Calculated properties

[DD-r²SCANH] cubic Rb2AgBiF6 [Fm-3m], on the lattice of Rb2AgYF6: computed E_g (direct) = 6.746 eV, median photon energy of the optical transitions = 14.33 eV
[HSE06] orthorhombic Ca3SiO [Pnma], -2.25% uniaxial strain along [100]: computed E_g (direct) = 0.584 eV, elastic strain energy = 4.429 meV per atom, uniaxial stress σ (positive in tension) = -2.953 GPa; vs measured: unstrained Ca3SiO (Pnma): band gap = 0.87 eV (powder, diffuse reflectance)
[r²SCAN] rhombohedral SrBi2SnO6 [R3], -2.4% biaxial strain in the (10-10) plane, other dimensions held: computed E_g (direct) = 3.354 eV
[WC] tetragonal LaNbO4 [I41/amd]: computed E_g (direct) = 4.118 eV; vs measured: LaNbO4 (C2/c): optical gap = 4.35 eV (from a fit that allows for excitons, at an unstated temperature, by diffuse reflectance, on a powder)
[HSE06+D3] monoclinic C4H8N2S2 [C2/c], at 4 GPa: computed E_g (direct) = 5.056 eV
[HSE06] rhombohedral Ru2Ge3 [R-3c]: computed E_g (direct) = 1.096 eV; vs measured: Ru2Ge3 (tetragonal high-temperature phase, P-4c2): band gap = 0.34 eV (high-temperature phase, gap derived from resistivity, resistivity vs temperature)
[HSE06+D3] C5H6N2O4 [P-1], +3% biaxial strain in the (010) plane, other dimensions held: computed E_g (direct) = 5.035 eV
[r²SCAN+rVV10] monoclinic HfSSe [C2/m], at 6 GPa: computed E_g (direct) = 0.559 eV
[HSE06+D3] orthorhombic AuS2Cl [C2221], -0.5% uniaxial strain along [100]: computed E_g (direct) = 1.900 eV, median photon energy of the optical transitions = 3.239 eV, elastic strain energy = 0.225 meV per atom, uniaxial stress σ (positive in tension) = -0.532 GPa
[r²SCANh] monoclinic ordered Mg0.5Hg0.5S [Cm], +2% biaxial strain in the (001) plane: computed E_g (direct) = 2.014 eV
[HSE06] trigonal ordered Mg0.5Zn1.5PbTe3 [P3m1]: computed E_g (direct) = 1.856 eV, hole effective mass m_h* harmonically averaged over directions = 0.456 m0
[LDA] Ba3ZnAs2O [P4/mmm], at 0.5 GPa (remark: doubtful: the gap is so narrow that the bands may be crossed or inverted): computed E_g (direct) = 0.127 eV